Calculations on SnHfO3 (space group R-3) with rev-vdW-DF2 yield an effective mass of electrons of 0.97 m0.

Calculations on In₂AlN₂As (space group #44) with PBEsol yield a cell volume per atom of 17 Å3/atom.

Calculations on L12 AuCu3 (space group Pm-3m) (+1.6% biaxial strain in the (001) plane) with rSCAN yield a DOS near EF (about ±0.2 eV) of 0.267 states/eV per atom.

With PBEsol, we obtain for L12 FeNi3 (space group Pm-3m) a density ρ of 9.078 g cm⁻³, a mean distance to the closest neighbouring atom of 2.466 Å, a cell parameter a of 3.488 Å and a ⟨d⟩ from the Fe site to its 12 NNs of 2.466 Å. Measurements on FeNi3 (Pm-3m) find a = 3.555 Å (L1_2).

With SevenNet-l3i5 (machine-learned potential), we obtain for ordered InSb₀.₈As₀.₂ (space group #160) (remark: without LO-TO splitting) a maximum zone-center phonon frequency (no LO-TO splitting) of 190 cm-1.

With PBEsol, we obtain for PbHfO₃ (space group #221) (in the PbTiO₃ lattice) a harmonic mean of the directional hole effective masses of 0.380 m0.

With revPBE, we obtain for Cu3NbSe3S (space group R3m) a calculated E_gap of 1.4 eV.

With PBE, we obtain for tetragonal BaNi₂As₂ (space group #139) (uniaxially strained by -2% along [001]) a cell parameter a of 4.186 Å, a c of 11.62 Å, a density ρ of 6.600 g cm⁻³, a mean distance to the closest neighbouring atom of 2.588 Å, a shortest center-to-vertex distance in the As coordination polyhedron of 2.369 Å and a maximum distance from As to its first-shell neighbors of 2.369 Å. As measured, unstrained BaNi2As2 (I4/mmm) has a = 4.144, c = 11.633 Å (powder XRD).